Task: estimate the r²SCAN result for YLu2Hg3 (space group P4/mmm).
Answer: calculated E$_{gap}$ 0.00 eV

Q: What does r²SCAN give for Y3Co3Sn (space group Cmcm)?
A: The magnetic moment is 0.34 μB per atom.

Q: What does HSE give for Pb6IrO (space group P-31m)?
A: The formation energy is -0.02 eV atom⁻¹.

Q: What does HSE give for rhombohedral Fe$_3$PtSi$_4$ (space group R3)?
A: The calculated E$_{gap}$ is 0.00 eV.

Task: estimate the DD-PBE0 result for triclinic C$_4$H$_5$NO$_4$Se (space group P$\bar{1}$).
Answer: calculated E$_{gap}$ 5.62 eV

Q: What does HSE give for orthorhombic Rb$_2$CdGe (space group Cmcm)?
A: The volumetric mass density is 3.854 g/cm^3, the nearest-neighbor distance averaged over all atoms is 3.197 Å, the unit-cell edge length a is 11.12 Å, the unit-cell edge length b is 8.373 Å, the c-axis length is 6.589 Å and the avg. NN distance at the Ge site (2 neighbors) is 2.623 Å.

Task: estimate the r2SCAN+SOC result for orthorhombic La$_4$Ag$_5$Au (space group Amm2).
Answer: density of states N(E) averaged over approximately E$_F$ ± 0.2 eV 0.810 states/eV per atom

Q: What does rVV10 give for C5FeO5 (space group C2/c)?
A: The volume is 15.2 Å³/atom.
In experiments on it, the volume is 16.01 Å³/atom (diffraction).

Task: estimate the DFT-LDA result for monoclinic La$_3$Cu$_2$Sn$_4$ (space group C2/m) (-1% (100) biaxial strain).
Answer: density of states N(E) averaged over approximately E$_F$ ± 0.2 eV 0.428 states/eV per atom

Q: What does vdW-DF3-opt2 give for orthorhombic Ti$_6$RhCu (space group Cmmm) (remark: doubtful: it includes the strain energy of another functional's geometry)?
A: The E − E(I4/mmm ordering) is 9.168 meV per atom.

Task: estimate the PET-OMAD-S (machine-learned potential) result for GeSnC (space group Ima2).
Answer: volume 17.7 Å³/atom

Q: What does vdW-DF-cx give for monoclinic KOsOBr$_4$ (space group C2/m) (ε_[001] = -1.6%, uniaxial)?
A: The volume is 24.5 Å³/atom.

Task: estimate the SevenNet-l3i5 (machine-learned potential) result for monoclinic Cu$_2$MgGeS$_2$Te$_2$ (space group C2) (remark: without LO-TO splitting).
Answer: highest optical phonon frequency at Γ 339 1/cm

Q: What does N12 give for orthorhombic TlNbF$_8$ (space group Amm2) (remark: doubtful: it includes the strain energy of another functional's geometry)?
A: The formation energy is -2.58 eV atom⁻¹.

Task: estimate the r²SCAN result for ilmenite-type ZnTiO$_3$ (space group R$\bar{3}$) (+1% (0001) biaxial strain).
Answer: conduction-band effective mass 3.19 m0

Task: estimate the r2SCAN+rVV10 result for monoclinic C$_{10}$H$_6$Ga$_2$F$_4$N$_4$ (space group C2/m) (uniaxial [001] strain of +3%, laterally clamped).
Answer: calculated E$_{gap}$ 4.10 eV